Computed values

Calculations on Ga₅AlN₆ in Cm, No. 8 (-1.6% biaxial strain parallel to (001)) with DFT-PBEsol yield a longest Al bond length in the first coordination shell of 1.892 angstrom and a strain along the (001) plane normal of 1.209 %.
With DFT-PBEsol, we obtain for CsSrBr3 in Pm-3m (on the lattice of CsCaBr3) a G_VRH of 11.98 GPa, a VRH-averaged elastic modulus E of 32.24 GPa, a C11 of 82.82 GPa, a C12 of 10.66 GPa and a C44 of 4.46 GPa.
Calculations on 4H-ZnSe in P63mc (+2.4% biaxial strain in the (0001) plane) with DFT-PBEsol (remark: doubtful) yield a static relative permittivity of 10.7. As measured, unstrained ZnSe (phase not stated) has a static permittivity of 8.8 (linear extrapolation to 0 K from data above 100 K).
Calculations on Ta₂WMo₂ in I4mm, No. 107 (+1.5% biaxial strain parallel to (001)) with DFT-PBEsol yield a unit cell dimension a of 3.227 angstrom, a c lattice constant of 15.80 angstrom, a volumetric mass density of 14.89 g/cm3, a mean nearest-neighbour (NN) spacing of 2.750 angstrom, a distance from tungsten to the closest atom in its first coordination shell of 2.724 angstrom and a longest W bond length in the first coordination shell of 3.227 angstrom.
Calculations on Na2CO3 in C2/m (+1.5% biaxial strain in the (001) plane) with PET-OMAD-S (machine-learned potential) yield a cell volume per atom of 11.7 Å3/atom. Experiment gives unstrained Na2CO3 (C2/m) a volume of 11.39 Å³/atom (110 K, diffraction).
With RPBE+D3, we obtain for GaSe in F4̄3m, No. 216 an electronic density of states near the Fermi level (within about 0.2 eV) of 0.716 states/eV per atom, a Fermi-surface average of vF of 4.141 10⁵ m/s and an E − E(P63mc) of 377.2 meV per atom.
With DFT-PBEsol, we obtain for LuTaO₄ in Cmmm, No. 65 (remark: doubtful) a harmonic mean of the directional hole effective masses of 3.168 mₑ.
With SevenNet-l3i5 (machine-learned potential), we obtain for BiNbN₂Cl₂ in Cmmm, No. 65 (remark: without LO-TO splitting) a highest phonon wavenumber at q = 0 (without LO–TO splitting) of 741 cm-1.
With r2SCAN+D3(BJ), we obtain for BiSb₃Se₄Te₂ in Pm, No. 6 (+2.4% biaxial strain parallel to (001)) a theoretical E_gap of 0.50 eV.
Calculations on LiZnSb in P4/nmm, No. 129 (+1.5% biaxial strain parallel to (100)) with MACE-MPA-0 (machine-learned potential) yield a cell volume per atom of 21.4 Å3/atom.
Calculations on HfGeSi₄O₁₂ in C2, No. 5 with DFT-PBEsol (remark: doubtful) yield a longest O bond length in the first coordination shell of 1.762 angstrom.
With GFN1-xTB (tight binding), we obtain for GeSi7 in R3m (-4.5% biaxial strain in the (0001) plane) an E_strained − E_unstrained of 54.65 meV per atom and a mean in-plane normal stress in the tension-positive convention of -9.241 GPa.
With DFT-PBE, we obtain for NiWO4 in P2/c (-1.5% biaxial strain in the (001) plane) (remark: doubtful) a harmonic mean of the directional hole effective masses of 1.615 mₑ.
With DFT-PBE, we obtain for MgCl₂ in P4₂/mnm, No. 136 a static relative permittivity of 8.8.
With PBEsol+D3(BJ), we obtain for InTe in R3m, No. 160 a theoretical E_gap of 0.18 eV. Experimentally, InTe (tetragonal TlSe-type, I4/mcm) has a band gap of 0.4 eV (77 K, scanning tunnelling spectroscopy).
With DFT (LDA), we obtain for PbTe in Cmcm a cell volume per atom of 31.7 Å3/atom. In experiments on PbTe (Fm-3m), the volume is 33.36 Å³/atom (120 K, diffraction).